Simulation summary

## RaI3Br [P1]
DFT-r2SCAN results
density: 5.024 g/cm³
mean distance to the nearest neighbour: 3.077 Å
lattice constant a: 6.072 Å
lattice constant b: 8.506 Å
lattice constant c: 9.498 Å
mean distance from I to its nearest neighbour: 2.983 Å

## Ba2CaTeO6, (110) film, about 12 Å thick, with S for the outermost O
DFT-PBEsol results
ionization energy: 4.9 eV

## orthorhombic cesium lead bromide [Pnma]
DFT-PBEsol results
volume: 37 Å³/atom
experiment: volume 39.66 Å³/atom (293 K, diffraction)

## A15 Nb3Ir, Sr incorporated on the Nb sublattice, 1 in 24
SevenNet-0 (machine-learned potential) results
substitution energy: 3.5 eV

## LiMgCl2Br(001) surface [P2_1/m], 9.0 Å film
AM05 results
calculated smallest direct gap: 4.888 eV

## Rb3AuBr2 [I4/mmm], Ba incorporated on the Rb sublattice (next to 4 Au and 2 Br), 1 in 15
DFT-r2SCAN results
lattice constant a: 4.890 Å
lattice constant c: 20.77 Å
mean distance from the doped site to its 6 nearest neighbours: 3.267 Å
change in volume per atom: -0.918 %

## δ-Pd2Al3 [P-3m1], Hf incorporated on the Al sublattice (6-fold site), 1 in 27
DFT-r2SCAN results
substitution energy: 1.0 eV

## CuIn3 [P21/m], (110) surface, 7.1 Å film
DFT (LDA) results
remark: doubtful
density of states within about 0.2 eV of the Fermi level: 0.390 states/eV per atom

## BaMg2Ag4Zn [R-3m], (11-20) surface, 11.5 Å film
BEEF-vdW results
density of states within about 0.2 eV of the Fermi level: 0.501 states/eV per atom

## CaZrP2O8 [C2/m]
MACE-MPA-0 (machine-learned potential) results
bulk modulus: 62 GPa

## Ti2PdNi2(100) surface [P4/mbm], 13.5 Å film
DFT-PBEsol results
density of states within about 0.2 eV of the Fermi level: 0.767 states/eV per atom

## LaTa2Fe3(110) surface [P4/mmm], 10.7 Å film
DFT-PBEsol results
density of states within about 0.2 eV of the Fermi level: 1.126 states/eV per atom
spin polarisation near the Fermi level: -34.46 %
largest spin moment on one atom: 1.117 μB

## InGa4AlP4Sb2 [Cm]
DFT-r2SCAN results
energy of mixing from In5AlP4Sb2 and Ga5AlP4Sb2 in the Cm structure: 9.703 meV/atom

## Cd2Zn3S2Se3 [R3m]
Stillinger-Weber (force field) results
bulk modulus: 67 GPa

## silver aluminium selenide (AgAlSe2) [P3m1], (11-20) surface, 5.6 Å film
optB88-vdW results
calculated smallest direct gap: 1.668 eV
experiment: bulk AgAlSe2 (chalcopyrite, I-42d): band gap 2.55 eV

## SrAg5 [F-43m], Y incorporated on the Sr sublattice, 1 in 4
r2SCAN-L results
density of states within about 0.4 eV of the Fermi level: 0.439 states/eV per atom